Bi5S7 (C2/m) was studied in r2SCAN+rVV10, where its net magnetic moment equals 0.00 μB/atom.

BaSn3 (P63/mmc) was studied in r²SCAN, where its formation energy equals -0.50 eV/atom. In the lab, it shows a formation enthalpy of -46.5 kcal/mol (298 K).

Within HSE06, B3 magnesium monosulfide is found to have a calculated band gap of 4.52 eV.

Sc5Al2O2 (Imma) was studied in linear response in r2SCAN, where its electron-phonon coupling λ in r2SCAN, with any correction for spin-orbit coupling equals 0.31.

Within HSE06, tellurobismuthite (dibismuth tritelluride) is found to have a calculated band gap of 0.91 eV. As measured, it has a band gap of 0.13 eV (298 K).

Within r2SCAN+rVV10, maslovite (BiPtTe) is found to have a bulk modulus of 100 GPa.

PbSi3O8 (P3221) was studied in G0W0 with spin-orbit coupling, where its calculated band gap equals 5.04 eV.

Within Boltzmann equation in r2SCAN, ilmenite-type zinc metatitanate (temperature: 600) is found to have a mean lattice thermal conductivity at 600 K by the Boltzmann equation in r2SCAN of 3.26 W/(m K), a lattice thermal conductivity in its worst direction at 600 K by the Boltzmann equation in r2SCAN of 2.79 W/(m K), a ratio of the best direction's lattice thermal conductivity to the worst's at 600 K by the Boltzmann equation in r2SCAN of 1.26, a mean width of the phonons, as a share of their frequency, at 600 K by the Boltzmann equation in r2SCAN of 7.24 % and a share of the lattice thermal conductivity that is tunnelling between modes at 600 K by the Boltzmann equation in r2SCAN of 26.37 %.

Within G0W0 from r2SCAN, NbMo3 (Immm) is found to have a lifetime of electrons at 2 eV by G0W0 of 17.0 fs, an inelastic mean free path of electrons at 2 eV by G0W0 of 8.0 nm, an inelastic mean free path of electrons at 5 eV by G0W0 of 1.3 nm, a lifetime of holes at 2 eV by G0W0 of 9.3 fs and an inelastic mean free path of holes at 2 eV by G0W0 of 4.1 nm.

HgSc2O4 (Fd-3m) was studied in r2SCANh, where its net magnetic moment equals 0.00 μB/atom.

Ag2W2O7 (P-1) was studied in HSE06, where its volume equals 14.9 Å³/atom. As measured, it has a volume of 13.88 Å³/atom (diffraction).

Within r²SCAN, scheelite-type strontium chromate(VI) is found to have a shear modulus of 32 GPa and a Young's modulus of 85 GPa.

Y3VO6 (R-3) was studied in Meep, on r2SCAN+U with the gap of HSE06, where its wire-grid extinction ratio at 193 nm equals 4.9 dB and its wire-grid transmittance at 193 nm equals 72 %.

Within HSE06, KYO2 (R-3m) is found to have a calculated band gap of 5.62 eV.

Within DD-r2SCANH with spin-orbit coupling, Sr2SiS4 (P21) is found to have an excess of the least direct gap over the band gap by DD-r2SCANH of 0.19 eV.

Within rev-vdW-DF2, Ca2Tl2N (P-3m1) is found to have a formation energy of -0.67 eV/atom.

Sr2Sb2O7 (Imma) was studied in HSE06, where its lattice thermal conductivity in its best direction at 300 K by the Boltzmann equation in HSE06 equals 4.10 W/(m K).

manganese(II) aluminate spinel was studied in r2SCAN+rVV10, where its net magnetic moment equals 0.00 μB/atom.

zinc chromite (ZnCr2O4) (Fd-3m) was studied in PBEsol, where its mean linear thermal expansion at 300 K in the full quasi-harmonic approximation by PBEsol equals 4.3 10⁻⁶/K and its share of the positive part of the expansion at 300 K that modes with a negative Grüneisen parameter cancel, by PBEsol equals 13 %. Measurements on it find a linear thermal expansion coefficient of 8.72 10⁻⁶/K (spinel).

BiIn3Te2 (P-3m1) was studied in r2SCAN+rVV10, where its bulk modulus equals 50 GPa.

ZrFe3Ge2 (P63/mmc) was studied in r2SCAN, for the best-conducting or the mean polarisation (remark: above a zero of ε1 at 1.08 eV that is too damped to count), where its energy of the lowest plasmon for the best-conducting or the mean polarisation equals 17.97 eV.

pyrochlore lanthanum dititanate (Fd-3m) was studied in DD-r2SCANH with spin-orbit coupling, where its calculated band gap equals 4.81 eV. In the lab, La2Ti2O7 (layered perovskite, P21) shows a band gap of 4.05 eV (powder, UV-Vis diffuse reflectance).

HgCdSeS (R3m) was studied in r²SCAN, where its volume equals 27.4 Å³/atom.

Mg2VO3 (I4/mmm) (temperature: 300) was studied in Boltzmann equation in r2SCAN (remark: without scattering by spins), where its mean lattice thermal conductivity at 300 K by the Boltzmann equation in r2SCAN equals 33.49 W/(m K), its lattice thermal conductivity in r2SCAN at 300 K in the worst direction equals 22.78 W/(m K) and its ratio of the best direction's lattice thermal conductivity to the worst's at 300 K by the Boltzmann equation in r2SCAN equals 1.71.